[HSE03] SrCa2Te3(010) [Immm], 16.1 Å thick layer: calculated bandgap energy = 2.3 eV
[mBEEF] Nb8V2Mo, (100) film, about 8 Å thick (on the ordered crystal's own axes): calculated bandgap energy = 0.0 eV
[HISS] Na2LiCoH6(11-20) [P-3m1], 7.5 Å thick layer: calculated bandgap energy = 4.4 eV
[r²SCAN-L] LaCoAl [Pbcm]: calculated bandgap energy = 0.0 eV
[DFT (LDA)] BaIn(001) [Cmcm], 11.0 Å thick layer: calculated bandgap energy = 0.0 eV
[DFT-HSE06] Hg2SiS4 [I-42m]: calculated bandgap energy = 2.1 eV
[DFT-HSE06] Sc2GaAlN4 [C2/m], (010) surface, 6.1 Å film: calculated bandgap energy = 2.5 eV
[PBE0@PBE] orthorhombic GeS, 2D form, 4-layer slab: calculated bandgap energy = 2.5 eV [lab value: GeS (Pnma): band gap = 1.6 eV (nanostructure, 60 layers, absorption edge)]
[DFT-HSE06] Zr3Sn [Pm-3m], (111) surface, 12.7 Å film: calculated bandgap energy = 0.0 eV [lab value: bulk Zr3Sn (A15, Pm-3n): band gap = 0 eV (a metal, no gap)]
[DFT-HSE06] Heusler HfNi2Al(110), 8.5 Å thick layer: calculated bandgap energy = 0.0 eV [lab value: bulk HfNi2Al (Heusler, Fm-3m): band gap = 0 eV (a metal, no gap)]
[vdW-DF3-opt1] La3Ag3In(001) [P-1], 14.6 Å thick layer: calculated bandgap energy = 0.0 eV
[HISS+SOC] Cu4Zn2Ge2S4Te3Se [P1]: calculated bandgap energy = 1.4 eV
[DFT-HSE06] Sc4TeSe [Cmcm]: calculated bandgap energy = 0.0 eV
[GW (G₀W₀@r²SCAN)] LiCu2TaSe3S [Cm]: calculated bandgap energy = 2.6 eV
[DFT-HSE06] NbW2S3Te3 [Cm]: calculated bandgap energy = 0.0 eV
[DFT-r2SCAN] Pd7GaAs2 [I4/mmm], (100) surface, 7.9 Å film: calculated bandgap energy = 0.0 eV
[PBEsol+D3(BJ)] In3Ga3SeTe5 [Cm], 2D form, 1 layer thick: calculated bandgap energy = 1.4 eV
[DFT-HSE06] GaAl4P2As3(100) [I-4m2], 5.9 Å thick layer: calculated bandgap energy = 1.0 eV
[HSE06+D3(BJ)] In4SeS7 [Cm]: calculated bandgap energy = 1.4 eV
[DFT-HSE06] Nb2VGa3F18 [P-1]: calculated bandgap energy = 1.3 eV
[HISS+SOC] Hf3Ni2Si4 [C2/m]: calculated bandgap energy = 0.0 eV
[r²SCAN+D4] K2SiH6 [P-3m1], (11-20) surface, 10.6 Å film: calculated bandgap energy = 2.0 eV
[HSEsol] Mg2CuInS4 [I-42m]: calculated bandgap energy = 2.4 eV
[DFT-HSE06] Zn8N4HF3 [C222]: calculated bandgap energy = 2.5 eV
[DFT-HSE06] Y3IrO [Cmcm]: calculated bandgap energy = 0.0 eV
[r²SCAN+SOC] Y2RhAl4Ge2 [I4/mmm]: calculated bandgap energy = 0.0 eV
[DFT-HSE06] BeCd3SeTe3 [Cm]: calculated bandgap energy = 1.6 eV
[DFT-r2SCAN] Bi2Si2O7(110) [C2/m], 5.6 Å thick layer: calculated bandgap energy = 3.0 eV
[DFT-HSE06] RbNaMgO2(001) [C2/c], 4.6 Å thick layer: calculated bandgap energy = 2.6 eV
[DFT-HSE06] GaSb [I-4m2], (100) surface, 10.9 Å film: calculated bandgap energy = 0.0 eV [lab value: bulk GaSb (zincblende, F-43m): band gap = 0.75 eV (300 K)]
[DFT-PBEsol] IrPdZnSn [I-4m2]: calculated bandgap energy = 0.0 eV
[HSEsol] Ca3Pt2In3 [P-62m]: calculated bandgap energy = 0.0 eV